First-principles data

Calculations on BiIn3SeTe5 in Cm with r²SCAN+D3(BJ)-ATM yield a harmonic average of the effective mass of holes over crystal directions of 0.393 m_0. Calculations on ZrMoN2 in P-6m2 (+1% biaxial strain in the (0001) plane, other dimensions held) with LDA yield an average DOS within approximately ±0.2 eV of the Fermi level of 0.558 states/eV per atom and a ⟨v_F⟩ of 2.696 10⁵ m/s. Calculations on Sr3HfTi2O9 in P-3m1 with HSE06 yield a calculated direct gap E_g,dir of 4.030 eV. Calculations on FeNiB in Fmmm (-3% biaxial strain in the (010) plane) with optB88-vdW yield a magnetization M of 0.54 μB per atom. Calculations on rock-salt LaTe in Fm-3m with r²SCAN yield a bulk modulus B of 58 GPa. Experiment gives LaTe (Fm-3m) a bulk modulus of 60.6 GPa. Calculations on SC16 aluminium arsenide with PBEsol yield a polycrystalline longitudinal sound velocity of 5.623 km s⁻¹, an isotropic aggregate V_S of 3.235 km s⁻¹ and a Θ_D (elastic) of 388.4 K. In the lab, AlAs (F-43m) shows a longitudinal speed of sound of 5.7 km/s (approximate, derived from GaAs/AlAs superlattice line frequencies with elastic model, along growth axis, Raman folded acoustic phonons). In the lab, AlAs (sphalerite, F-43m) shows a Debye temperature of 417 K. Calculations on dilithium oxide (Li2O) in Fm-3m with PET-OMAD-S+D3(BJ) (machine-learned potential) yield a V/N of 7.6 Å3/atom. Experimentally, Li2O (Fm-3m) has a volume of 8.23 Å³/atom (diffraction). With MACE-MPA-0 (machine-learned potential), we obtain for KFe2BiAs in I4mm (+0.75% biaxial strain in the (100) plane) a V/N of 22.6 Å3/atom. With LDA+U, we obtain for alpha-quartz germanium oxide an electron effective mass m* of 0.43 m_0. With GFN1-xTB (tight binding), we obtain for Si3Ge2Sn in Imm2 (-2.4% biaxial strain in the (001) plane) a V/N of 23.7 Å3/atom. Calculations on Al4PAs3 in Pmm2 (on the lattice of Ga4PAs3) with PET-MAD-S 1.6 (machine-learned potential) yield a bulk modulus B of 72 GPa. With PBE, we obtain for a 2D form of TaSSe (+1% biaxial strain in its plane) an avg. NN distance r_NN of 2.533 Å, a vertical height h between the lowest and highest atoms of 3.214 Å, a shortest Ta nearest-neighbour distance of 2.487 Å and a longest Ta bond length in the first coordination shell of 2.627 Å. Calculations on InCuO in Cmme with PBEsol yield an a-axis lattice constant of 5.946 Å, a unit cell dimension b of 8.509 Å, a unit cell dimension c of 4.038 Å, a theoretical density of 6.320 g/cm3, an avg. NN distance r_NN of 1.992 Å and a shortest O nearest-neighbour distance of 1.819 Å. With PBEsol, we obtain for WTa2 in Fmmm a lowest optical phonon frequency at Γ (imaginary shown as negative) of 102.5 cm-1. With GFN1-xTB (tight binding), we obtain for SbGa3N4 in Pm a V/N of 13.3 Å3/atom. Calculations on WGeSi in Ibam (+2.4% uniaxial strain along [010]) with PBE yield an average DOS within approximately ±0.4 eV of the Fermi level of 0.191 states/eV per atom. Calculations on ScInN2 in P-3m1 with PBE yield a V/N of 12.3 Å3/atom. With PBE, we obtain for Hg8Te3Se2S3 in P4mm a calculated band-gap energy of 0.00 eV. Calculations on Nb4CN3 in Pm-3m with PBE yield a Poisson's ratio (Voigt–Reuss–Hill average) of 0.288, a polycrystalline longitudinal sound velocity of 7.936 km s⁻¹, an isotropic aggregate V_S of 4.327 km s⁻¹ and a Θ_D (elastic) of 648.1 K. Calculations on Au4Pb2P3Sb in Cm with PBE yield an average DOS within approximately ±0.2 eV of the Fermi level of 0.339 states/eV per atom. With PBE, we obtain for w-BN in P63mc (+3% biaxial strain in the (0001) plane) (remark: without LO-TO splitting) a highest optical phonon frequency at Γ of 1078 cm-1. In the lab, unstrained BN (hexagonal, AA' stacking, P63/mmc) shows a highest zone-centre phonon of 1367 cm⁻¹ (infrared spectroscopy). With PBE, we obtain for TiGeO4 in Cmmm (on the lattice of SnGeO4) (remark: without LO-TO splitting) a highest optical phonon frequency at Γ of 680 cm-1. With rev-vdW-DF2, we obtain for SnGeS4 in P-3m1 an electron effective mass m* of 0.39 m_0. Calculations on InGaSe3 in R32 (on the lattice of InGaS3) with PBEsol yield an elastic constant C44 of 15.15 GPa, a Poisson's ratio (Voigt–Reuss–Hill average) of 0.430, a polycrystalline longitudinal sound velocity of 4.804 km s⁻¹, an isotropic aggregate V_S of 1.687 km s⁻¹ and a Θ_D (elastic) of 210.6 K.